Calculated properties

We ran PBEsol on fluorite-type AuGa2 (biaxially strained by +1.5% in the (001) plane) and found that its phonon-limited resistivity at 300 K is 10 μΩ cm. In experiments on unstrained AuGa2 (Fm-3m), the resistivity is 13 μΩ cm (295 K, quoted from Jan et al.).
We ran PBEsol on NiAs-type IrSn (P63/mmc) and found that its phonon-limited resistivity at 300 K is 10 μΩ cm.
We ran PBEsol on NiAs-type ScTe (P63/mmc) (+1.2% uniaxial strain along [0001]) and found that its phonon-limited resistivity at 300 K is 49 μΩ cm.
We ran PBEsol on AlB2-type ZrB2 (P6/mmm) (+1.6% uniaxial strain along [11-20]) and found that its phonon-limited resistivity at 300 K is 5 μΩ cm. Experiment gives unstrained ZrB2 (hexagonal, P6/mmm) a resistivity of 9.2 μΩ cm.
When tetragonal NiCoSi2 (P4/mmm) is calculated with PBEsol, the phonon-limited resistivity at 300 K is 35 μΩ cm.
When alpha-Ca is calculated with r2SCAN, the phonon-limited resistivity at 300 K is 6 μΩ cm. Experimentally, it has a resistivity of 3.43 μΩ cm (fcc).
When tetragonal HfTiC2 (P4/nmm) is calculated with PBEsol, the phonon-limited resistivity at 300 K is 20 μΩ cm.
We ran PBEsol on alpha-NiS (-2.4% [1-100] uniaxial strain) and found that its phonon-limited resistivity at 300 K is 40 μΩ cm.